Crystal  Symmetry  Case  Functional  Remark  Result  experiment
IrMoO$_{6}$Ru  P3m1  biaxially strained by -3.6% in the (0001) plane  DFT-LDA  -  net spin moment 0.15 μB per atom  -
MoPt7  P-6m2  -  MS-B86bl  -  D(E) averaged from about 0.2 eV below to about 0.2 eV above E$_{F}$ 1.222 states/eV per atom  -
ordered Sr$_{0.75}$Ca$_{0.25}$O  Pm-3m  -  DFT (PBEsol)  -  bulk elastic modulus 98 GPa  -
C$_{10}$H$_{4}$Cl$_{2}$N$_{2}$S  P-1  -  r2SCAN meta-GGA  -  theoretical lowest direct bandgap 1.782 eV  -
cubic perovskite barium bismuth oxide  -  P = 3 GPa  r2SCAN meta-GGA  doubtful: the cells may differ in a second way, such as a distortion that only some of them made, so their differences needn't come from the stated change  D(E) averaged from about 0.4 eV below to about 0.4 eV above E$_{F}$ 0.130 states/eV per atom  -
Pt$_{2}$Se$_{6}$Sn  C2/m  uniaxial [010] strain of -1%  r²SCAN+D3(BJ)  -  unit-cell parameter a 11.84 Å; lattice parameter b 3.709 Å; lattice constant c 10.39 Å; D$_{calc}$ 7.796 g/cc; mean nearest-neighbor separation 2.529 Å; min. Pt–1NN distance 2.502 Å  -
NiTa$_{3}$  Pm-3n  -  HSE06 hybrid DFT  -  bulk elastic modulus 215 GPa  -
CuMg$_{4}$Pd$_{3}$  Fmmm  -  HSE06 hybrid DFT  -  D(E) averaged from about 0.4 eV below to about 0.4 eV above E$_{F}$ 0.291 states/eV per atom  -
Ag3NO4  P-43m  -  r2SCAN meta-GGA  -  D(E) averaged from about 0.2 eV below to about 0.2 eV above E$_{F}$ 0.069 states/eV per atom  -
Zn2TiO4  P4322  -  DFT (PBEsol)  -  effective mass of electrons 1.51 m₀  -
HfLaO$_{6}$Sb  P312  biaxially strained by -1% in the (11-20) plane  SevenNet-0 (machine-learned potential)  -  strain energy E$_{s}$ 1.645 meV/atom; mean in-plane stress σ$_{∥}$ (positive = tensile) -1.818 GPa  -
CuNi$_{5}$  P-6m2  -  DFT-LDA  -  V/N 10.2 A^3/atom  -
HfS$_{2}$Se$_{2}$Sn  Cm  -  r²SCAN+rVV10  -  D(E) averaged from about 0.2 eV below to about 0.2 eV above E$_{F}$ 0.084 states/eV per atom  -
CdO$_{4}$SnZn$_{2}$  Imm2  -  GW (G0W0 from r²SCAN)  -  theoretical band gap 1.49 eV  -
Cr$_{8}$N  P4$_{2}$/mnm  lattice parameters set to V$_{8}$N values  PET-OMat-S (machine-learned potential)  -  elastic stiffness constant C$_{44}$ 90.30 GPa; Poisson's ratio ν$_{H}$ in the Hill approximation 0.280; v$_{L}$ (polycrystal) 6.868 km/s; polycrystalline transverse sound velocity 3.796 km/s; Debye temperature Θ$_{D}$ from the average sound velocity 541.3 K  -
Bi$_{5}$GeS$_{4}$  I4/m  -  DFT-LDA  -  D(E) averaged from about 0.2 eV below to about 0.2 eV above E$_{F}$ 0.588 states/eV per atom  -
CdCo3V4O12  Im-3  -  PBEsol+DMFT  -  theoretical band gap 0.00 eV  -
BeSe$_{5}$Zn$_{4}$  I-4  -  PET-OMAD-S (machine-learned potential)  without LO-TO splitting  highest Γ-point phonon frequency 470 1/cm  -
CoGeLaN  P4/nmm  -  PET-OMat-S (machine-learned potential)  -  polycrystalline shear modulus in the Voigt-Reuss-Hill approximation 63.36 GPa; modulus of elasticity (Hill average) 163.1 GPa; elastic stiffness constant C$_{11}$ 184.8 GPa; elastic stiffness constant C$_{12}$ 87.66 GPa; elastic stiffness constant C$_{13}$ 93.56 GPa; elastic stiffness constant C$_{33}$ 239.2 GPa  -
Ag$_{2}$CuNTe$_{4}$  P-42$_{1}$m  -  r2SCAN meta-GGA  -  D(E) averaged from about 0.4 eV below to about 0.4 eV above E$_{F}$ 0.481 states/eV per atom; total energy with respect to the I-4-ordered phase 5.959 meV/atom  -
ordered BaIn$_{2.5}$Al$_{1.5}$  P-4m2  -  r2SCAN meta-GGA  -  V/N 27.5 A^3/atom  -
C$_{4}$H$_{6}$  C2/m  biaxially strained by -2.25% in the (001) plane  SCC-DFTB+LJ (tight binding)  -  theoretical band gap 6.78 eV  -
Hf$_{4}$N$_{4}$Nb  I4/m  -  DFT (PBEsol)  -  D(E) averaged from about 0.2 eV below to about 0.2 eV above E$_{F}$ 0.327 states/eV per atom; polycrystalline shear modulus in the Voigt-Reuss-Hill approximation 150.8 GPa; modulus of elasticity (Hill average) 378.0 GPa; elastic stiffness constant C$_{11}$ 489.5 GPa; elastic stiffness constant C$_{12}$ 177.8 GPa; elastic stiffness constant C$_{13}$ 111.6 GPa  -
2H-gallium monosulfide  -  uniaxial [11-20] strain of -1.5%  HSE06+D3  -  V/N 21.8 A^3/atom  unstrained GaS (P63/mmc): volume = 21.57 Å³/atom (diffraction)